DFT results

formula, symmetry, system, experimental value, functional, remark, result
"wz-GaN:Zn,Hf with 16.7% Zn and 16.7% Hf as percentages of all cation sites", -, "(0001) film at 0% biaxial strain, one quasi-random Ga32Zn8Hf8N48 cell", -, DFT-r2SCAN, not checked against measurements, lattice constant a 3.266 Å; lattice constant c 5.228 Å
cubic bismuth iridate (Bi2Ir2O7), "Fd-3m, cubic", -, "a = 10.325 Å (cubic pyrochlore, powder, quoted from earlier report)", DFT-r2SCAN, -, lattice constant a 10.334 Å
Si-doped polar orthorhombic (Pca2_1) Hf0.5Zr0.5O2 with Si on 3.12% of the cation sites and uncompensated vacancies on 1.56% of the O sites, -, "stress-free, one quasi-random Zr16Hf15SiO63 cell", -, DFT-HSE06, not checked against measurements, lattice constant a 5.265 Å; lattice constant b 5.037 Å; lattice constant c 5.078 Å
CsCl-type CdSc, -, -, "a = 3.513 Å (CsCl type, 298 K)", RPBE, -, lattice constant a 3.587 Å